{"formula": "CaV2O5", "sg": "P21/m", "case": "Ag substituting for V, 1 in 8", "xc": "hybrid DFT (HSE06)", "calculated widest band gap in the vicinity of the Fermi level [eV]": 1.302, "calculated energy gap between occupied and unoccupied states [eV]": 1.302, "total spin moment m_s of the cell [Bohr magnetons]": 2, "highest spin moment of any atom [Bohr magnetons]": 0.770}
{"formula": "tetragonal scandium gallium aluminum nitride (Sc2GaAlN4)", "sg": "I-4, #82", "case": "indium incorporated on the aluminum sublattice, 1/4 substitution", "xc": "hybrid DFT (HSE06)", "calculated widest band gap in the vicinity of the Fermi level [eV]": 3.966, "calculated energy gap between occupied and unoccupied states [eV]": 3.966}
{"formula": "B1 ZnO", "xc": "HSE12", "calculated widest band gap in the vicinity of the Fermi level [eV]": 3.303, "calculated energy gap between occupied and unoccupied states [eV]": 3.303, "expt.": "ZnO (hexagonal, P63mc): band gap 3.3 eV"}
{"formula": "orthorhombic CaSeO4", "sg": "Cmce, #64", "case": "nitrogen incorporated on the oxygen sublattice (site 1 of 3), 1/16 substitution", "xc": "DFT (PBEsol)", "remark": "doubtful", "calculated widest band gap in the vicinity of the Fermi level [eV]": 2.309}
{"formula": "ZnMoF6", "case": "Nb substituting for Mo in a sheet, 1 in 4", "xc": "hybrid DFT (HSE06)", "calculated widest band gap in the vicinity of the Fermi level [eV]": 2.147, "calculated energy gap between occupied and unoccupied states [eV]": 0.103, "total spin moment m_s of the cell [Bohr magnetons]": 7, "highest spin moment of any atom [Bohr magnetons]": 1.654}
{"formula": "BaCa2As2O8", "sg": "R-3", "case": "neutral O vacancy (2-fold site), 26-atom cell", "xc": "hybrid DFT (HSE06)", "calculated widest band gap in the vicinity of the Fermi level [eV]": 4.308, "calculated energy gap between occupied and unoccupied states [eV]": 4.308}
{"formula": "tetragonal Zr3GeO8", "sg": "I-42m, #121", "case": "platinum incorporated on the zirconium sublattice (4-fold site), 1/12 substitution", "xc": "hybrid DFT (HSE06)", "calculated widest band gap in the vicinity of the Fermi level [eV]": 3.832, "calculated energy gap between occupied and unoccupied states [eV]": 3.832}
{"formula": "trigonal Ga10Al6PSe13S2", "sg": "P3m1, #156", "case": "middle impurity pair", "xc": "B3LYP", "calculated widest band gap in the vicinity of the Fermi level [eV]": 1.161, "calculated energy gap between occupied and unoccupied states [eV]": 1.161}
{"formula": "perovskite ZnGeO3", "sg": "Pnma, #62", "case": "tellurium incorporated on the zinc sublattice, 1/8 substitution", "xc": "DFT (PBEsol)", "calculated widest band gap in the vicinity of the Fermi level [eV]": 1.273, "calculated energy gap between occupied and unoccupied states [eV]": 1.273}
{"formula": "SiBiTe3", "case": "atomically thin sheet", "xc": "hybrid DFT (HSE06)", "calculated widest band gap in the vicinity of the Fermi level [eV]": 2.004, "calculated energy gap between occupied and unoccupied states [eV]": 2.004}
{"formula": "triclinic Sr2B2S5", "sg": "P1, #1", "case": "phosphorus incorporated on the sulfur sublattice (site 5 of 5), 1/20 substitution", "xc": "WC", "remark": "doubtful", "calculated widest band gap in the vicinity of the Fermi level [eV]": 1.374}
{"formula": "monoclinic lead cadmium tin selenide (PbCdSn2Se4)", "sg": "P2/m, #10", "case": "neutral cadmium-on-tin antisite defect (site 2 of 2), 32-atom host supercell", "xc": "hybrid DFT (HSE06)", "calculated widest band gap in the vicinity of the Fermi level [eV]": 0.440, "calculated energy gap between occupied and unoccupied states [eV]": 0.440}
{"formula": "orthorhombic Na3Sr2CaSb2Bi", "sg": "Amm2, #38", "xc": "B3LYP", "calculated widest band gap in the vicinity of the Fermi level [eV]": 1.725, "calculated energy gap between occupied and unoccupied states [eV]": 1.725}
{"formula": "2H-SnS2", "sg": "P-3m1, #164", "case": "germanium incorporated on the tin sublattice, 1/9 substitution", "xc": "TPSSh", "calculated widest band gap in the vicinity of the Fermi level [eV]": 2.039, "calculated energy gap between occupied and unoccupied states [eV]": 2.039, "expt.": "undoped SnS2 (P-3m1): band gap 2.28 eV (single crystal, XPS and inverse photoemission)"}
{"formula": "Fr3IrF6", "sg": "Fm-3m", "case": "neutral F vacancy, 30-atom cell", "xc": "RS-DDH", "remark": "doubtful", "calculated widest band gap in the vicinity of the Fermi level [eV]": 4.303}
{"formula": "Ba4Ta2O9", "sg": "P63/m", "case": "Ag substituting for Ta, 1 in 4", "xc": "DFT (PBEsol)", "calculated widest band gap in the vicinity of the Fermi level [eV]": 2.658, "calculated energy gap between occupied and unoccupied states [eV]": 1.462}